First-principles data

MACE-MPA-0 (machine-learned potential) run on rock-salt SrTe (space group Fm-3m), +0.8% biaxial strain in the (001) plane finished: volume = 38.4 Å³/atom
DFT (PBEsol) run on hafnium oxide (space group P4₂/nmc, No. 137), +2% uniaxial strain parallel to [001] finished: lowest optical phonon at the zone centre (negative if imaginary) = 73.51 cm⁻¹, mean electronic relative permittivity = 5.094 [expt.: unstrained HfO2 (phase not stated): electronic permittivity = 4 (from refractive index squared)]
MACE-MPA-0+D3(BJ) (machine-learned potential) run on cubic silver oxide (space group Pn3̄m, No. 224), (110) plane strained biaxially by +1.6% finished: volume = 18.0 Å³/atom [expt.: unstrained Ag2O (Pn-3m): volume = 17.98 Å³/atom (diffraction)]
MACE-MPA-0 (machine-learned potential) run on cassiterite (tin dioxide), uniaxial [001] strain of +1.6%, laterally clamped (remark: without LO-TO splitting) finished: highest zone-center phonon = 691 cm-1 [expt.: unstrained SnO2 (rutile (cassiterite), P42/mnm): highest zone-centre phonon = 773 cm⁻¹ (Raman)]
DFT (PBEsol) run on MnAu (space group Pm3̄m, No. 221) (remark: not the ground state) finished: density of states within about 0.2 eV of the Fermi level = 0.627 states/eV per atom, mean Fermi velocity = 5.937 10⁵ m/s, spin polarisation near the Fermi level = -49.10 %, largest spin moment on one atom = 3.811 μB, Drude plasma energy (mean over directions) = 7.187 eV, resistivity times mean free path, ρλ (mean over directions) = 7.704 10⁻¹⁶ Ω m² [expt.: MnAu (body-centred tetragonal, c/a < 1, P4/mmm): ordered moment = 4.2 μB (for Mn)]
rev-vdW-DF2 run on manganese phosphorus triselenide (space group C2/m, No. 12) finished: hole mass (harmonic mean over directions) = 0.647 m_e, largest spin moment on one atom = 4.120 μB [expt.: MnPSe3 (R-3): ordered moment = 3.6 μB (for Mn, 1.5 K, neutron powder diffraction)]
DFT (r2SCAN) run on Pb₃Y (space group Pm3̄m, No. 221) finished: formation energy = -0.39 eV/atom [expt.: formation enthalpy = -112.1 kJ/mol, or -0.2905 eV/atom (direct isoperibol calorimetry)]
DFT (PBE) run on tetragonal cesium superoxide, P = 1.5 GPa finished: resistivity times mean free path, ρλ (in the basal plane) = 23.18 10⁻¹⁶ Ω m², resistivity times mean free path, ρλ (along c) = 8.056 10⁻¹⁶ Ω m²
DFT (LDA) run on ordered In₀.₅Ga₀.₅P (space group P3m1, No. 156) finished: theoretical smallest direct gap = 0.336 eV [expt.: In0.5Ga0.5P (alloy, F-43m): band gap = 1.98 eV]
MS2 run on Zn₂MgO₃ (space group P3m1, No. 156) (remark: doubtful: it includes the strain energy of another functional's geometry) finished: formation energy = -1.79 eV/atom
hybrid DFT (HSE06) run on Cs2NaScF6 (space group Fm-3m) finished: theoretical smallest direct gap = 9.548 eV
DFT (PBEsol) run on selenium (space group P3₁21, No. 152) (remark: doubtful) finished: longitudinal speed of sound in a polycrystal = 3.184 km/s, transverse speed of sound in a polycrystal = 1.898 km/s, elastic Debye temperature = 216.9 K [expt.: longitudinal speed of sound = 3350 m/s (293 K), Debye temperature = 150 K (hexagonal, low-temperature value); Se (amorphous): transverse speed of sound = 0.96 km/s (290 K)]